tetragonal Rh2HfGa (I4/mmm)
functional: r²SCAN
rigidity modulus: 84 GPa
E: 223 GPa

tetragonal Ta2Si (I4/mcm)
functional: r²SCAN
rigidity modulus: 125 GPa
E: 317 GPa

tetragonal TiO(SO4) (P4/n)
functional: r2SCAN+U
rigidity modulus: 56 GPa
E: 130 GPa

Pt2Ti4N3 (P-3m1)
functional: r²SCAN
rigidity modulus: 113 GPa
E: 294 GPa

Ti3Cr2Si3 (Cmcm)
functional: r²SCAN
rigidity modulus: 75 GPa
E: 189 GPa

RbAlO2 (Fd-3m)
functional: r²SCAN
rigidity modulus: 47 GPa
E: 122 GPa

Gd2Zr2O7 (Amm2)
functional: r²SCAN
rigidity modulus: 91 GPa
E: 233 GPa
measured: Gd2Zr2O7 (Fd-3m): shear modulus 92 GPa (ultrasonic pulse-echo), Young's modulus 236 GPa (ultrasonic pulse-echo)

rhombohedral Sc4CuAl7 (R-3m)
functional: r²SCAN
rigidity modulus: 74 GPa
E: 177 GPa

delafossite CuScO2 (R-3m)
functional: r²SCAN
rigidity modulus: 49 GPa
E: 133 GPa

tetragonal LaNiNH2 (P4/mmm)
functional: r²SCAN
rigidity modulus: 92 GPa
E: 225 GPa

monoclinic Cd4Ta2O9 (P2_1/c)
functional: r²SCAN
rigidity modulus: 62 GPa
E: 165 GPa

monoclinic LiTl2In3F12 (P2_1/c)
functional: r2SCAN+rVV10
rigidity modulus: 21 GPa
E: 52 GPa

Cs2Ag2PtTe3 (P21/m)
functional: r²SCAN
rigidity modulus: 11 GPa
E: 30 GPa

trigonal TaBN (P-3m1)
functional: r2SCAN+D4
rigidity modulus: 51 GPa
E: 132 GPa

tetragonal BiCdO2Cl (P4mm)
functional: r2SCAN+rVV10
rigidity modulus: 12 GPa
E: 34 GPa

monoclinic BN2S2OF7 (P2_1/m)
functional: r2SCAN+rVV10
rigidity modulus: 8 GPa
E: 20 GPa

MgAuGa (P-62m)
functional: r²SCAN
rigidity modulus: 34 GPa
E: 90 GPa

tetragonal NbV2Si (P4_2/mmc)
functional: r²SCAN
rigidity modulus: 87 GPa
E: 228 GPa

hexagonal MnGe (P6_3/mmc)
functional: r²SCAN
rigidity modulus: 40 GPa
E: 105 GPa

tetragonal Ta7SnO (I-4m2)
functional: r²SCAN
rigidity modulus: 72 GPa
E: 195 GPa

orthorhombic Ni5Te3 (Pmmn)
functional: r²SCAN
rigidity modulus: 40 GPa
E: 105 GPa

tetragonal V2FePd3 (P4/mmm)
functional: r²SCAN
rigidity modulus: 53 GPa
E: 139 GPa

KCuSc2S4 (R3m)
functional: r2SCAN+rVV10
rigidity modulus: 38 GPa
E: 97 GPa

tetragonal Nb2O5 (P4_12_12)
functional: r²SCAN
rigidity modulus: 53 GPa
E: 143 GPa
measured: Nb2O5 (P2/m): shear modulus 58.5 GPa (polycrystal, 295 K, sonic resonance); Nb2O5 (phase not stated): Young's modulus 180 GPa (298 K)